{"formula": "monoclinic Pd2Co3(001) surface", "sg": "C2/m", "case": "film 12.3 angstroms in thickness", "xc": "DFT-PBEsol", "WF [eV]": 4.58}
{"formula": "cubic Ga3Ti(111) surface", "sg": "Pm-3m", "case": "film 6.8 angstroms in thickness", "xc": "DFT-PBEsol", "WF [eV]": 4.52}
{"formula": "MgCuO2", "sg": "Pmn21", "case": "(100) surface, 8.3 Å film", "xc": "DFT-PBEsol", "WF [eV]": 5.20}
{"formula": "tetragonal Al2NiRh(110) surface", "sg": "P4/mmm", "case": "film 4.2 angstroms in thickness", "xc": "DFT-PBE", "WF [eV]": 4.77}
{"formula": "NbP", "sg": "P-6m2", "case": "(11-20) surface, 9.9 Å film", "xc": "DFT (r2SCAN)", "WF [eV]": 4.02}
{"formula": "hexagonal In(10-10) surface", "sg": "P63/mmc", "case": "film 8.7 angstroms in thickness", "xc": "PBE+D3", "WF [eV]": 3.92, "experimental value": "In (I4/mmm): work function 4.1 eV"}
{"formula": "hexagonal Cu2ScN2Cl(11-20) surface", "sg": "P-6m2", "case": "film 4.8 angstroms in thickness", "xc": "DFT (r2SCAN)", "WF [eV]": 4.73}
{"formula": "hexagonal close-packed Rh(0001) surface", "case": "film 19.5 angstroms in thickness", "xc": "DFT-PBEsol", "WF [eV]": 5.35, "experimental value": "Rh (fcc, Fm-3m): work function 4.68 eV (thermal work function)"}
{"formula": "InAs", "case": "(001) film, about 14 Å thick, with P for the outermost As", "xc": "DFT-PBEsol", "WF [eV]": 4.61}
{"formula": "Al2O3", "case": "(0001) film, about 9 Å thick, with V for the outermost Al", "xc": "optB88-vdW", "WF [eV]": 3.25}
{"formula": "trigonal BaSi2(11-20) surface", "case": "film 4.0 angstroms in thickness", "xc": "RPBE+D3", "WF [eV]": 3.20}
{"formula": "1T-TaS2", "case": "freestanding sheet, 1-layer slab", "xc": "rev-vdW-DF2", "WF [eV]": 5.25, "experimental value": "TaS2 (P-3m1): work function 5.2 eV"}
{"formula": "rutile IrO2(100) surface", "case": "film 11.4 angstroms in thickness", "xc": "DFT (LDA)", "WF [eV]": 6.27}
{"formula": "Ta2Nb2C3", "sg": "R3m", "case": "(11-20) surface, 4.7 Å film", "xc": "DFT (r2SCAN)", "WF [eV]": 3.82}
{"formula": "C40 MoSi2(11-20) surface", "case": "film 6.1 angstroms in thickness", "xc": "DFT-PBEsol", "WF [eV]": 4.33, "experimental value": "MoSi2 (I4/mmm): work function 4.73 eV"}
{"formula": "C49 TiSi2(001) surface", "case": "film 7.2 angstroms in thickness", "xc": "DFT-PBEsol", "WF [eV]": 4.33, "experimental value": "TiSi2 (Fddd): work function 3.95 eV"}
{"formula": "SrSi2", "sg": "R-3m", "case": "(11-20) surface, 7.8 Å film", "xc": "PW91", "WF [eV]": 2.95}
{"formula": "trigonal Al3CuAg(11-20) surface", "sg": "P3m1", "case": "film 8.4 angstroms in thickness", "xc": "DFT-PBE", "WF [eV]": 4.40}
{"formula": "VTaC2", "sg": "P4/mmm", "case": "(110) surface, 4.4 Å film", "xc": "DFT-PBEsol", "WF [eV]": 3.75}
{"formula": "monoclinic ZrHfSe2Te2", "sg": "P2/m", "case": "freestanding sheet, 2-layer-thick film", "xc": "PBE+D3(BJ)", "WF [eV]": 4.92}
{"formula": "Ba2Sn", "sg": "Pnma", "case": "(010) surface, 8.3 Å film", "xc": "PBE+D3(BJ)", "WF [eV]": 2.68}
{"formula": "AlB2-type HfB2(11-20) surface", "case": "film 10.9 angstroms in thickness", "xc": "DFT-PBEsol", "WF [eV]": 4.47, "experimental value": "HfB2 (P6/mmm): work function 3.5 eV (thermionic emission)"}
{"formula": "orthorhombic AgW4(010) surface", "sg": "Fmmm", "case": "film 8.9 angstroms in thickness", "xc": "DFT-PBE", "WF [eV]": 4.64}
{"formula": "Sn3SSe5", "case": "Sb substitutional on Se (Sb_Se) (site 3 of 5) in a sheet, on 1 of 15 sublattice sites", "xc": "DFT (r2SCAN)", "remark": "doubtful", "WF [eV]": 5.53}
{"formula": "monoclinic W3Nb2(110) surface", "sg": "C2/m", "case": "film 8.5 angstroms in thickness", "xc": "AM05", "WF [eV]": 3.83}
{"formula": "alpha-Ta(001) surface", "case": "film 16.4 angstroms in thickness", "xc": "DFT-PBE", "WF [eV]": 3.82, "experimental value": "work function 4.15 eV (single crystal, (001) face)"}
{"formula": "graphite (C)", "sg": "P63/mmc", "case": "freestanding sheet, 3-layer-thick film", "xc": "MS2", "WF [eV]": 4.07, "experimental value": "C (single-layer graphene, P63/mmc): work function 4.57 eV (monolayer)"}
{"formula": "rhombohedral Fe2MoHfSb2(11-20) surface", "sg": "R3m", "case": "film 6.3 angstroms in thickness", "xc": "DFT-PBE", "remark": "doubtful", "WF [eV]": 4.14}
{"formula": "rhombohedral GaCu2Sr(11-20) surface", "sg": "R-3m", "case": "film 4.2 angstroms in thickness", "xc": "revPBE+D3(BJ)", "WF [eV]": 3.11}
{"formula": "AlZr3", "case": "thin film exposing the (111) face, ~8 Å thick, outermost Al replaced by Tl", "xc": "DFT-PBE", "WF [eV]": 4.08}
{"formula": "NbAsP", "sg": "C2/m", "case": "(100) surface, 16.1 Å film", "xc": "DFT (r2SCAN)", "WF [eV]": 4.77}
{"formula": "2H-WSSe", "sg": "P63mc", "case": "sheet, 4 layers", "xc": "vdW-DF-cx", "remark": "doubtful", "WF [eV]": 3.42}